1. Tm$_2$CdS$_4$ thiospinel: r2SCANh (remark: 4f levels left out) calculated E$_g$ (direct) 2.20 eV [measured: optical gap 2.4 eV (spinel, approximate, optical absorption)]
2. scheelite-type CaMoO4 (I41/a), on the r2SCAN structure: HISS calculated E$_g$ 5.60 eV [measured: band gap 4.5 eV (tetragonal scheelite, single crystal, optical absorption)]
3. Ag1 As1 Se2 (R-3m, #166), on the r2SCAN structure: PBEsol with ACBN0's U's calculated E$_g$ 0.24 eV [measured: Ag1 As1 Se2 (rocksalt (B1), Fm-3m): band gap 0.9 eV]
4. CaC2-type LaC$_2$: vdW-DF-cx formation energy -0.22 eV atom⁻¹ [measured: formation enthalpy -17 kcal/mol (298 K)]
5. B1 Li1 O3 Sr1 (P2$_1$/c, #14): vdW-DF-cx cell volume per atom 11.7 Å³ per atom [measured: volume 11.64 Å³/atom (diffraction)]
6. LiTi$_2$O$_4$ spinel: HSEsol a-axis lattice constant 8.351 Å [measured: a = 8.403 Å (normal spinel, powder x-ray diffraction)]
7. ZnWO4 (P2/c): r2SCANh ion-clamped dielectric constant 4.60
8. ZnAl$_2$O$_4$ spinel: DFT (LDA) static k value 8.6 [measured: static permittivity 8.5 (ceramic, at 12.3 GHz)]
9. malayaite (CaSnSiO$_5$): HSE06+D3 static k value 18.4 [measured: static permittivity 11.4 (polycrystal, microwave dielectric measurement)]
10. Dy2 S3 (Pnma, #62): PBE0 formation energy -2.33 eV atom⁻¹
11. antifluorite Rb$_2$O (Fm-3m, #225): DFT-r2SCAN formation energy -1.06 eV atom⁻¹ [measured: formation enthalpy -82.92 kcal/mol]
12. A15 Mo$_3$Al (Pm-3n, #223): PBE0 cell volume per atom 14.9 Å³ per atom
13. Ba1 Nd2 O5 Zn1 (I4/mcm, #140): DFT-PBE static k value 31.5 [measured: static permittivity 22.6 (ceramic, at 8.9 GHz)]
14. alunite (KAl$_3$(SO$_4$)$_2$(OH)$_6$): PBE, Reuss's bound, as under hydrostatic pressure bulk modulus 43 GPa
15. Mn1 Ni1 (P4/mmm, #123): OFR2 a-axis lattice constant 2.534 Å, cell length c 3.527 Å [measured: a = 2.61, c = 3.49 Å (diffraction)]
16. K2 Mo3 O10 (C2/c, #15): r2SCAN0 ion-clamped dielectric constant 2.92
17. scheelite ZrGeO$_4$: HSEsol calculated E$_g$ (direct) 6.02 eV
18. face-centered cubic Pb: revPBE+D3 cell volume per atom 30.1 Å³ per atom [measured: volume 30.32 Å³/atom (diffraction)]
19. RbCuZrS3 (Cmcm): LAK a-axis lattice constant 3.816 Å, unit cell dimension b 14.694 Å, cell length c 9.942 Å [measured: a = 3.76 Å (single crystal, 293 K, single-crystal X-ray diffraction, on the paper's own axes)]
20. beta-Ag2Te (P21/c): DFT-r2SCAN a-axis lattice constant 8.003 Å, unit cell dimension b 4.496 Å, cell length c 9.062 Å, β 121.97 degrees [measured: a = 8.162, b = 4.467, c = 8.973 Å (monoclinic beta phase, P21/c setting, on the paper's own axes)]
21. alpha-AgGaO$_2$: revPBE elastic modulus C$_{33}$ 353 GPa, elastic modulus C$_{44}$ 16.8 GPa, elastic modulus C$_{66}$ 64.4 GPa
22. half-Heusler HfPdSn (F-43m): MACE-MPA-0 (a learned potential that was trained on PBE), at its own relaxed structure and not DFT's formation energy -0.71 eV atom⁻¹
23. wurtzite MgTe: optB86b-vdW formation energy -0.87 eV atom⁻¹ [measured: formation enthalpy -209.2 kJ/mol (wurtzite, 298 K)]
24. periclase (MgO): HSE06+D3 formation energy -2.96 eV atom⁻¹ [measured: formation enthalpy -3.1157 eV/atom (from enthalpy of combustion of the metal)]